1. Fe₂Co₂N [P4/mmm, #123], +1.6% (001) biaxial strain: PBE average volume per atom 10.8 A^3/atom
2. Si₇C₃ [R3m, #160], +1.5% (0001) biaxial strain: PBE average volume per atom 13.8 A^3/atom
3. Cu3Au-type Ni₃Pt: vdW-DF2 average volume per atom 13.3 A^3/atom
4. 4H-Ge [P63/mmc], -3% biaxial strain in the (0001) plane: GFN1-xTB (tight binding) average volume per atom 23.4 A^3/atom; vs observed: unstrained Ge (Fd-3m): volume 22.64 Å³/atom (298 K, diffraction)
5. β-Ga₂Se₃: PBE average volume per atom 26.5 A^3/atom; vs observed: volume 24.56 Å³/atom (diffraction)
6. Fe₂Pt₃ [R3̄m, #166], -0.5% (0001) biaxial strain: LDA average volume per atom 13.4 A^3/atom
7. CaMnTe₂ [C2/m, #12], -2.25% uniaxial deformation along [010]: PBE average volume per atom 28.2 A^3/atom
8. W2Mo2SSe7 [P3m1]: GFN1-xTB (tight binding) average volume per atom 19.0 A^3/atom
9. BaSrHf₂O₆ [Imm2, #44]: PBEsol average volume per atom 13.9 A^3/atom
10. HfZrO₄ [P4̄m2, #115], -1.6% uniaxial deformation along [001]: PBE average volume per atom 11.2 A^3/atom
11. α-quartz GeO₂: MACE-MPA-0 (machine-learned potential) average volume per atom 14.4 A^3/atom; vs observed: volume 13.53 Å³/atom (diffraction)
12. BaSrTi₂O₆ [Amm2, #38]: r²SCAN average volume per atom 12.5 A^3/atom
13. Ta₂W₃VC₆ [Cm, #8]: r²SCAN average volume per atom 10.6 A^3/atom
14. fcc Co: r²SCAN average volume per atom 10.9 A^3/atom; vs observed: volume 11.13 Å³/atom (291 K, diffraction)
15. LaNdH₆ [R3̄m, #166]: PET-OMat-S (machine-learned potential) average volume per atom 10.4 A^3/atom
16. Sr₄Ti₃O₁₀ [I4/mmm, #139], +0.8% uniaxial deformation along [100]: rigid-ion Morse (force field) average volume per atom 12.9 A^3/atom
17. KNbO₃ [Pm3̄m, #221]: PBE average volume per atom 13.1 A^3/atom; vs observed: KNbO3 (P4mm): volume 12.98 Å³/atom (diffraction)
18. BaCaMg₄P₄ [P2/m, #10], +2% (100) biaxial strain: PBEsol average volume per atom 23.6 A^3/atom
19. Au4NCl [I-4m2]: PET-MAD-S 1.6 (machine-learned potential) average volume per atom 18.5 A^3/atom
20. ScAlN2 [P3m1]: MACE-MPA-0 (machine-learned potential) average volume per atom 12.5 A^3/atom
21. 4H-SiC, under 4 GPa pressure: PET-MAD-S 1.6+D3(BJ) (machine-learned potential) average volume per atom 10.1 A^3/atom; vs observed: SiC (24-layer polytype, R3m) at ambient pressure: volume 10.37 Å³/atom (diffraction)
22. Ga₂TeS [Ima2, #46]: PBEsol average volume per atom 23.4 A^3/atom
23. NaHSeO₄ [P2₁/c, #14], +1.2% uniaxial deformation along [001]: SevenNet-0+D3(BJ) (machine-learned potential) average volume per atom 13.1 A^3/atom; vs observed: unstrained NaHSeO4 (P21/c): volume 13.01 Å³/atom (diffraction)
24. CoCu [P6̄m2, #187]: PET-OMat-S (machine-learned potential) average volume per atom 11.3 A^3/atom
25. Ti₃MoCo₈ [R3m, #160]: PET-OMat-S (machine-learned potential) average volume per atom 12.1 A^3/atom
26. CoAs₂ [Pnnm, #58]: optB88-vdW average volume per atom 16.1 A^3/atom; vs observed: CoAs2 (P21/c): volume 15.42 Å³/atom (diffraction)
27. TiVCo2 [Pmm2], +2.4% biaxial strain in the (001) plane: PBE average volume per atom 12.7 A^3/atom
28. MgCdTe₂ [I4̄2d, #122]: PET-OMat-S (machine-learned potential) average volume per atom 35.4 A^3/atom
29. TbNi5Sn [P63/mmc]: PBE average volume per atom 14.3 A^3/atom
30. zinc-blende GaSb [F-43m]: PET-OMAD-S+D3(BJ) (machine-learned potential) average volume per atom 27.5 A^3/atom
31. Ag3Zn [Pm-3m]: AM05 average volume per atom 16.0 A^3/atom
32. B₄AlNP₄ [R3m, #160]: PBEsol average volume per atom 11.5 A^3/atom